Computed values

We ran PBE0@PBE on a 2D sheet of ordered ZrSe1.5S0.5 and found that its calculated band gap is 2.0 eV.

When ZrNi [P4/nmm, #129] (at 7.5 GPa) is calculated with DFT (PBEsol), the lattice constant a is 3.200 Å, the lattice constant c is 5.928 Å, the density is 8.204 g/cm³, the mean distance to the nearest neighbour is 2.608 Å and the shortest distance from Ni to another atom is 2.608 Å.

When PdSe2 [Pa-3] (+2.4% uniaxial strain along [001]) is calculated with rev-vdW-DF2, the density of states within about 0.4 eV of the Fermi level is 0.559 states/eV per atom, the energy relative to the unstrained cell is 0.918 meV/atom and the uniaxial stress, positive in tension is 0.615 GPa.

We ran SCAN on In4Al2N3P3 [Cm, #8] (remark: doubtful: it includes the strain energy of another functional's geometry) and found that its energy of formation is -0.3 eV per atom.

When NbMo3S6Se2 [Pm, #6] is calculated with DFT-LDA (remark: doubtful), the density of states within about 0.4 eV of the Fermi level is 0.262 states/eV per atom.

We ran DFT (PBE) on hexagonal CdS (+1.6% biaxial strain parallel to (0001)) (remark: without LO-TO splitting) and found that its top optical phonon is 276 cm⁻¹. When CdS (F-43m) is measured, the highest zone-centre phonon is 246 cm⁻¹ (film, 4.1 nm, 100 K, in situ resonant Raman).

We ran GLLB-SC on Mg5ZnO6 [C2/m, #12] and found that its calculated smallest direct gap is 6.611 eV.

We ran DFT (PBE) on Ba2CuFe2P4 [Ibam] and found that its largest spin moment on one atom is 1.460 μB.

We ran DFT (PBEsol) on body-centered cubic Nb and found that its density of states within about 0.2 eV of the Fermi level is 1.492 states/eV per atom, its mean Fermi velocity is 5.706 10⁵ m/s and its energy relative to the fcc structure is -344.5 meV/atom.

When HfMoN2 [P4/mmm, #123] is calculated with DFT (PBEsol) (remark: without LO-TO splitting), the top optical phonon is 494 cm⁻¹.

When TiWCo3Ni3 [Pmm2, #25] is calculated with PET-OMat-S (machine-learned potential), the bulk modulus is 218 GPa.

When ordered In0.5Ga0.5P0.5Sb0.5 [Pmm2, #25] is calculated with PET-OMAD-S (machine-learned potential), the energy of formation is -0.1 eV per atom.

When FeSn2 [I4/mcm, #140] (magnetic moments reversed on every other (100) plane) is calculated with DFT (PBEsol), the volume is 18 Å³ per atom. Experimentally, FeSn2 (I4/mcm) has a volume of 18.92 Å³/atom (295 K, diffraction).

When ordered MnGa0.5Al0.5 [Pmmm, #47] (magnetic moments reversed on every other (100) plane) is calculated with DFT (PBE), the density of states within about 0.4 eV of the Fermi level is 0.936 states/eV per atom, the largest spin moment on one atom is 2.431 μB and the energy relative to the ferromagnetic start is 200.3 meV per Mn atom.

We ran DFT-LDA on alpha-MnS [Fm-3m] (remark: not the ground state; doubtful) and found that its shear modulus (Hill average) is 60.40 GPa, its Young's modulus (Hill average) is 144.5 GPa, its elastic constant C11 is 228.7 GPa, its elastic constant C12 is 4.42 GPa, its elastic constant C44 is 38.88 GPa and its Poisson's ratio (Hill average) is 0.196. As measured, MnS (Fm-3m) has a C11 of 143 GPa (NaCl structure), a C12 of 74 GPa (NaCl structure) and a C44 of 52 GPa (NaCl structure).

We ran DFT (PBE) on BaHgO2 [R-3m, #166] (uniaxially strained by +2.4% along [1-100]) and found that its mean electron mass is 0.58 electron masses.

When BiScSTe2 [R3m] is calculated with PBE+D3(BJ), the lowest optical phonon at the zone centre (negative if imaginary) is 40.34 cm⁻¹.

We ran DFT (PBEsol) on TaNbN [Cm, #8] (+4.5% biaxial strain parallel to (001)) and found that its density of states within about 0.2 eV of the Fermi level is 0.415 states/eV per atom, its energy relative to the unstrained cell is 71.92 meV/atom and its mean in-plane stress, positive in tension is 19.02 GPa.

We ran SevenNet-l3i5 (machine-learned potential) on Ta4Nb2C3N3 [P-62m, #189] and found that its volume is 11 Å³ per atom.

When KBiZr2O6 [Pmm2, #25] (uniaxially strained by +3.6% along [010], zero transverse strain) is calculated with PBE0@PBE, the calculated band gap is 5.3 eV.

We ran DFT (PBEsol) on K2BaMgP2O8 [P-3m1, #164] and found that its elastic constant C13 is 30.77 GPa, its elastic constant C33 is 154.2 GPa, its elastic constant C44 is 38.94 GPa, its Poisson's ratio (Hill average) is 0.249, its longitudinal speed of sound in a polycrystal is 6.143 km/s and its transverse speed of sound in a polycrystal is 3.552 km/s.

When HfZr3S8 [C222] is calculated with DFT (PBE), the calculated band gap is 0.3 eV.

When ilmenite-type LiNbO3 [R-3, #148] (-1.5% biaxial strain parallel to (0001)) is calculated with PET-OMAD-S (machine-learned potential), the volume is 11 Å³ per atom. Experiment gives unstrained LiNbO3 (R-3) a volume of 11.26 Å³/atom (diffraction).

When HgBe3S3Se [P3m1] is calculated with DFT (PBEsol) (remark: doubtful: the gap is so narrow that the bands may be crossed or inverted), the calculated band gap is 0.1 eV.

We ran DFT (PBE) on YInAlN3 [P2_1, #4] (+2.4% shear deformation between [100] and [010]) and found that its mean electron mass is 0.39 electron masses.

When ordered Ta0.75Nb0.25P [P3m1, #156] is calculated with r2SCAN meta-GGA (remark: doubtful), the density of states within about 0.2 eV of the Fermi level is 0.413 states/eV per atom.

When Zr2NbV2Re [C2/m, #12] is calculated with DFT (PBE), the calculated band gap is 0.0 eV.

We ran AM05 on Ca2ZrSnO6 [P4/mmm, #123] (remark: doubtful) and found that its hole mass (harmonic mean over directions) is 1.186 m_e.

When a 2D sheet of BiSbTe3 is calculated with rSCAN, the calculated smallest direct gap is 1.174 eV.

We ran SCAN on GaBP2 [P3m1, #156] (+2% biaxial strain parallel to (0001)) (remark: without LO-TO splitting) and found that its top optical phonon is 694 cm⁻¹.

We ran PET-OMAD-S (machine-learned potential) on HfSiC2 [P63mc] (remark: without LO-TO splitting) and found that its top optical phonon is 800 cm⁻¹.

We ran DFT (PBEsol) on a sheet of ScSb3Se3Te3 and found that its mean distance to the nearest neighbour is 2.789 Å, its height between the outermost atoms is 7.190 Å, its lattice constant a is 4.060 Å, its lattice constant b is 7.105 Å and its mean distance from the Sc site to its 6 nearest neighbours is 2.858 Å.